Calculated properties

Calculations on BaY<sub>2</sub>SnSe<sub>6</sub> [Pnnm] with r2SCAN yield a magnetization M of 0.00 μ_B/atom.

Calculations on C14H6N6Se [P-1] with rev-vdW-DF2 yield a calculated smallest direct gap of 0.56 eV.

With r2SCAN, we obtain for Co<sub>3</sub>Pd<sub>4</sub> [I4/mmm] a formation enthalpy of 0.01 eV per atom.

Calculations on HfCo<sub>2</sub> [P6<sub>3</sub>/mmc] with r2SCAN yield a shear modulus G of 43 GPa and a modulus of elasticity in tension of 119 GPa.

Calculations on ZrNb3Fe6Ga2 [P3m1] (double counting: fixed, bands: r2scan, kelvin: 600) with r2SCAN+DMFT at 600 K with a fixed double counting yield a percentage of magnetic-ion-derived states at the poorer edge of the DMFT gap E<sub>g</sub>, reported as 0 if E<sub>g</sub> is zero or set by a wide band of 0.00 %.

With r2SCAN+rVV10, we obtain for Cr2SnBi4 [P3m1] a calculated density of 9.15 g/cm³, an energy relative to competing phases of 175 meV per atom, a cohesion energy of 2.85 eV per atom and a DOS(E<sub>F</sub>) of 0.60 per eV per atom.

With r2SCAN+rVV10, we obtain for 2H-MoS<sub>2</sub> [P6<sub>3</sub>/mmc] an incompressibility of 58 GPa. Experimentally, it has a bulk modulus of 53.4 GPa (powder, energy-dispersive synchrotron XRD in a diamond anvil cell).

Calculations on Sr2Ti2AsF5 [P2/c] with r2SCAN+U yield a volume per atom of 16.6 Å³ per atom.

Calculations on MoAgSi2 [P21] with r2SCAN yield a magnetization M of 0.00 μ_B/atom.

Calculations on ZrV<sub>2</sub>S<sub>5</sub> [C2] with r2SCAN+rVV10 yield a calculated density of 3.81 g/cm³, an energy relative to competing phases of 50 meV per atom and a cohesion energy of 5.31 eV per atom.

With DD-RSH-CAM, we obtain for AlPO<sub>4</sub> [P-43m] a calculated band gap of 9.09 eV. Experiment gives AlPO4 (phase not stated) an optical gap of 8.1 eV.

With r2SCAN, we obtain for Y<sub>8</sub>MnFe<sub>4</sub>Sc<sub>2</sub>GaO<sub>24</sub> [I4<sub>1</sub>] a volume per atom of 12.7 Å³ per atom.